Calculated properties

| Crystal | Space group | Case | Theory | Result | experimental value |
|---|---|---|---|---|---|
| CaCu3Zn2 | Amm2, No. 38 | - | DFT (r2SCAN) | formation enthalpy -0.19 eV/atom | - |
| RbBiSe2 | R-3m | - | r2SCAN+rVV10 | volume per atom 31.6 A^3/atom | - |
| Y6NiCu5Si6 | P-62m | wavelength: 633, thickness: 10 | DFT-PBEsol | CIE 1976 colour parameter b* 11; CIE 1976 a,b chroma 16; solar absorptance α_s (flat surface) 44 %; luminous transmittance in daylight (10 nm film) 48 %; hyperbolic bandwidth 0.00 eV; polarization contrast in reflectance at 633 nm 14 points | - |
| Sr3Au2O4Cl2 | I4/mmm, No. 139 | - | DFT (r2SCAN) | plasma energy (minimum over polarisation directions) 0.02 eV; solar absorptance α_s (flat surface) 61 %; plasmonic FOM (−Re ε/Im ε) at 633 nm 0.00; reflectivity at 633 nm 11 %; luminous transmittance in daylight (10 nm film) 84 % | - |
| YRh3C | Pm-3m, No. 221 | - | DFT (r2SCAN) | mean interband contribution to Im ε between 800 and 2500 nm 25.4; average 700–1350 nm optical absorption per particle volume for a small spherical nanoparticle in water 3.6 μm² per μm³; average 400–700 nm optical absorption per particle volume for a small spherical nanoparticle in water 11.1 μm² per μm³ | - |
| zinc-blende CdS | F-43m | - | strained cells' stresses (r2SCAN) | longitudinal elastic constant c_l (input to AMSET) 83 GPa | - |
| rock salt AgBr | Fm-3m, No. 225 | - | DFT (r2SCAN) | volume per atom 24.2 A^3/atom | volume = 24.07 Å³/atom (diffraction) |
| AgIF2 | R-3m, No. 166 | - | r2SCAN+D4 | volume per atom 21.3 A^3/atom | - |